Crystal	Space group	System	Functional	Remark	Result	lab value
chalcopyrite CuAlS2	I-42d	+2% uniaxial strain along [100]	PBE	-	mean electron effective mass 0.21 electron masses	unstrained CuAlS2 (I-42d): electron mass 0.12 m_e (single crystal, exciton reflectivity analysis)
Zn₇S₄Se₃	R3m, rhombohedral	ordered R3m structure with 43% unlike-atom pairs	PBE	doubtful: it includes the strain energy of another functional's geometry	energy relative to the R3m order with 14% unlike pairs -0.189 meV/atom	-
zinc-blende GaN	F-43m, cubic	(110) in-plane biaxial strain of +1.2%	PW91	without LO-TO splitting	highest zone-center phonon frequency 548 cm⁻¹	unstrained GaN (F-43m): highest zone-centre phonon 552 cm⁻¹
PbSnSb₂	R3m, rhombohedral	1 GPa	PBE+D3(BJ)	-	volume 38.6 Å³ per atom	-
Ga₄Te₃Se	P3m1, trigonal	-	r2SCAN	doubtful	mean electron effective mass 0.15 electron masses	-
CoPdGe2	P21	on the lattice of RuPdGe2	LDA	-	density of states within about 0.2 eV of the Fermi level 0.518 states/eV per atom	-
MnPt3	Pm-3m	on the lattice of MnNi3	PBEsol	-	calculated band gap 0.00 eV	-
perovskite KZnF₃	-	uniaxial strain ∥ [001]: -2.25%, transverse dimensions constant	HSE06@PBE	-	calculated smallest direct gap 8.078 eV	-